Calculated properties

At the DD-r2SCANH with spin-orbit coupling level, Rb2Mo3O10 (C2/c) shows a calculated electronic band gap of 6.95 eV. At the r2SCAN level, rhombohedral GdScO₂ (R3̄m) shows an average volume per atom of 17.4 Å³ per atom. At the an optimally tuned hybrid with spin-orbit coupling level, zircon-type ZrSiO₄ shows a calculated electronic band gap of 7.58 eV. When it is measured, the band gap is 7.1 eV (estimate from synchrotron-excited luminescence spectra). At the r2SCANh level, tetragonal Mg₈HgCd₃Zn₄S₁₆ (I4̄m2) shows a net spin moment of 0.00 μB/atom. At the r2SCAN+rVV10 level, hexagonal Zr₁₀Sn₃Bi₃ (P6̄2m) shows a mean formation energy of a set of vacancies of 1.62 eV. According to PBE0, triclinic Ba₃SrLa₈F₃₂ (P1) has a net spin moment of 0.00 μB/atom. According to r2SCAN+rVV10, orthorhombic Sr₃Ag₃In₈ (Immm) has an elongation of the Wulff shape of 1.01, a flatness of the minimum-surface-energy crystal shape of 1.015, a Wulff area fraction of the main facet family of 31 %, a weighted surface energy γ̄ (Wulff shape) of 0.88 J/m², a formation energy ΔEf for a 5 nm crystallite of -0.248 eV atom⁻¹ and an equilibrium morphology sphericity of 0.96. According to r2SCAN, against HSE06's band edges, interstitial O in R-Nb2O5 (C2/m) has a donor depth below Ec of 2.63 eV, an acceptor ionization energy ΔEA from the valence band edge of 1.84 eV and a distance of the deepest charge transition level from the closer band edge of 1.84 eV. At the derived from HSE06, and from the study of doping limits (r2SCAN, against HSE06's band edges) level, rock salt BaTe shows an energy difference between the n-type and p-type doping limits of 4.05 eV. At the r2SCAN+rVV10 level, the (101̄1) surface of trigonal Zr₂O (P312) shows a specific surface energy of 2.20 J/m². According to r2SCAN+rVV10, the (3 2 0) surface of orthorhombic CdBeTe₂ (Pna2₁) has a specific surface energy of 0.41 J/m². According to r2SCAN, the (0 1 1) surface of orthorhombic Hf₃GaC (Cmcm) has a specific surface energy of 2.09 J/m².